{"compound": "Ru3Co4Ge2Si2", "space_group": "P3m1", "method": "DFT-PBEsol", "a [Å]": 3.930, "unit-cell parameter c [Å]": 10.39}
{"compound": "L21 ZrPd2Sn", "method": "DFT (r2SCAN)", "a [Å]": 6.593, "density [g/cc]": 9.799, "average distance from each atom to its closest neighbor [Å]": 2.855, "mean nearest-neighbour (NN) distance of palladium for a coordination number of 8 [Å]": 2.855, "experiment": "a = 6.561 Å (cubic MnCu2Al-type full Heusler, 300 K, powder XRD)"}
{"compound": "Zr2Ga", "space_group": "P63/mmc", "method": "DFT (r2SCAN)", "a [Å]": 4.858, "unit-cell parameter c [Å]": 5.857, "density [g/cc]": 6.995, "average distance from each atom to its closest neighbor [Å]": 2.846, "shortest nearest-neighbor distance [Å]": 2.805}
{"compound": "Ru2Ni3Cu2", "space_group": "R-3m", "method": "DFT-PBEsol", "a [Å]": 2.580, "unit-cell parameter c [Å]": 42.92}
{"compound": "Ti2CuPt2", "space_group": "Fmm2", "method": "DFT-PBEsol", "a [Å]": 3.933, "cell parameter along the b axis [Å]": 3.932, "unit-cell parameter c [Å]": 18.60, "density [g/cc]": 12.69, "average distance from each atom to its closest neighbor [Å]": 2.685, "mean nearest-neighbour (NN) distance of platinum for a coordination number of 12 [Å]": 2.736}
{"compound": "Ru2RhCo5", "space_group": "P3m1", "system": "iron-on-ruthenium substitution (site 1 of 2), 12.5% Fe-doped", "method": "DFT (r2SCAN)", "a [Å]": 2.592, "unit-cell parameter c [Å]": 16.46, "mean distance between the dopant and its 12 nearest neighbours [Å]": 2.578, "change in cell volume per atom [%]": -0.320}
{"compound": "Au18Cu17Ag", "space_group": "R3m", "method": "DFT (r2SCAN)", "a [Å]": 8.394, "unit-cell parameter c [Å]": 26.67}
{"compound": "NbRuCoAg", "space_group": "Pmmm", "method": "DFT (r2SCAN)", "a [Å]": 3.620, "cell parameter along the b axis [Å]": 3.878, "unit-cell parameter c [Å]": 4.151}